compound & symmetry & case & method & average volume per atom [Å3/atom] & experiment \\
\hline
AlBN2 & P-4m2, #115 & -0.75% (110) biaxial strain & TM & 8.0 & - \\
K6B2AsP3 & P1, #1 & - & r2SCAN & 29.5 & - \\
HfZrCoNi & Amm2, #38 & - & rev-vdW-DF2 & 15.9 & - \\
TaNbWMo & F-43m & - & MS2 & 16.5 & - \\
Pb3SnSTe3 & R3m, #160 & +2% uniaxial deformation along [0001] & PET-OMAD-S (machine-learned potential) & 30.9 & - \\
ordered Si0.5Ge0.5 & Imm2, #44 & -2.4% (001) biaxial strain & LDA & 21.5 & - \\
Mg2SiSe4 & Fd-3m, #227 & - & r2SCAN+D3(BJ) & 21.8 & - \\
HfAu4 & I4/m, #87 & +0.5% uniaxial deformation along [001] & PET-OMat-S (machine-learned potential) & 18.1 & - \\
Ti3Ru3IrRh2Al3 & Imm2, #44 & - & PBEsol & 13.7 & - \\
Hf3GeO8 & I-42m, #121 & - & PET-OMAD-S (machine-learned potential) & 10.6 & - \\
B1 SrO & - & +1% uniaxial deformation along [110] & SG4 & 17.1 & unstrained SrO (Fm-3m): volume 17.01 Å³/atom (diffraction) \\
Ge5C3 & Cm & -1% biaxial strain in the (001) plane & PET-OMat-S (machine-learned potential) & 14.7 & - \\